Ni5O8 [R-3m] by r2SCAN meta-GGA → formation energy -0.92 eV/atom
Mn7S2Cl10 [P2/m] by r2SCAN+U+rVV10 (remark: the magnetic order is undecided) → largest atomic moment 4.50 μB, magnetisation 0.70 T, lead of parallel spins over the best other order -17 meV per magnetic atom
La3AlI3 [Pm-3m] by r2SCAN meta-GGA → density 5.13 g/cm³, energy above competing phases 25 meV/atom, cohesive energy 3.94 eV/atom, states at Fermi level 0.24 per eV per atom
HgCl [I4/mmm] by rev-vdW-DF2 → volume 27.9 Å³/atom [expt.: volume 27.35 Å³/atom (diffraction)]
Hf2NS2 [P-3m1] by r2SCAN+rVV10 → magnetic moment 0.00 μB/atom
EuSb2O4Cl [P4/mmm] by r2SCAN meta-GGA → density 6.43 g/cm³, energy above competing phases 32 meV/atom, cohesive energy 4.47 eV/atom
BaAlSi [P-6m2] by isotropic Eliashberg theory in PBEsol → superconducting temperature by isotropic Eliashberg theory 3.6 K
Li2Ni3F12 [P2], element: Li by r2SCAN meta-GGA → energy above rivals once emptied of Li 51 meV per atom
Sr2RhSbO6 [P21/c] by HSE06 hybrid DFT → computed least direct gap 2.06 eV
Th(TeO3)2 [P21/c] by PBE0 → volume 16.4 Å³/atom
KO2 [Immm] by HSE06 hybrid DFT → computed band gap 1.80 eV
K2V2O5 [P4/mmm] by r2SCAN+U → volume 13.0 Å³/atom
Li6BeSiN4 [I-4] by r2SCAN meta-GGA → density 2.35 g/cm³, cohesive energy 3.95 eV/atom
Mg2Ni3Si [R-3m] by r2SCAN meta-GGA → volume 12.9 Å³/atom
tetragonal GeS2 [I-42d] by r2SCAN+rVV10 → volume 23.3 Å³/atom [expt.: volume 22.88 Å³/atom (diffraction)]
Mn2CrCl6 [P42/mnm] by r2SCAN+U → largest altermagnetic splitting 0.36 eV, mean altermagnetic splitting 0.131 eV, lead of the best altermagnetic order over the best other 8.4 meV per magnetic atom
tetragonal Ag2HgI4 by HSEsol → computed band gap 2.20 eV [expt.: Ag2HgI4 (I-4): band gap 2.45 eV (nanostructure, diffuse reflectance)]
SbTeI [C2/m] by rev-vdW-DF2 → density 5.87 g/cm³ [expt.: SbTeI (Pnma): density 5.96 g/cm³ (298 K, X-ray)]
MnGa2F8 [P-1] by r2SCAN+rVV10 (remark: the magnetic order is undecided) → magnetic moment 0.00 μB/atom
CoUO4 [Imma] by r2SCAN+U → computed band gap 1.50 eV
Fe2CoSi [R-3m] by r2SCAN meta-GGA → magnetic moment 1.39 μB/atom [expt.: Fe2CoSi (F-43m): saturation moment per atom 1.3 μB (polycrystal, 1.8 K, SQUID magnetometry)]
Ba2SrAu [P63/mmc] by r2SCAN meta-GGA → density 4.41 g/cm³, cohesive energy 2.71 eV/atom
ZnVP2O7 [P21/c] by r2SCAN+U → shear modulus 60 GPa, Young's modulus 156 GPa
Mn2NBr [R-3m] by r2SCAN meta-GGA → largest atomic moment 3.89 μB, magnetisation 0.00 T, lead of parallel spins over the best other order -390.1 meV per magnetic atom
UN [R-3m] by the Hubbard-I limit (on PBEsol, with multiplets scaled as the lanthanides' are) → f ion's valence in the Hubbard-I limit 4, energy to bring an electron from the filled bands into the f shell, in the Hubbard-I limit 0.5 eV
Mn2SnSeS3 [Amm2] by HSE06 hybrid DFT → computed band gap 1.27 eV
NaFe3(SO4)2(OH)6 [R-3m] by r2SCAN meta-GGA → density 3.16 g/cm³, energy above competing phases -9 meV/atom, cohesive energy 4.34 eV/atom [expt.: density 3.18 g/cm³ (natrojarosite)]
LiLuTeSe [R3m] by r2SCAN meta-GGA → magnetic moment 0.00 μB/atom
RbLa2I4Br [I4/mcm] by HSE06+D3 → magnetic moment 0.00 μB/atom
HgF [I4/mmm] by HSE06 hybrid DFT → computed band gap 2.28 eV
CuCd2GaTe4 [I-42m] by r2SCAN meta-GGA → volume 31.1 Å³/atom
CsCuCoS2 [I-4m2] by r2SCAN+rVV10 → magnetic moment 0.00 μB/atom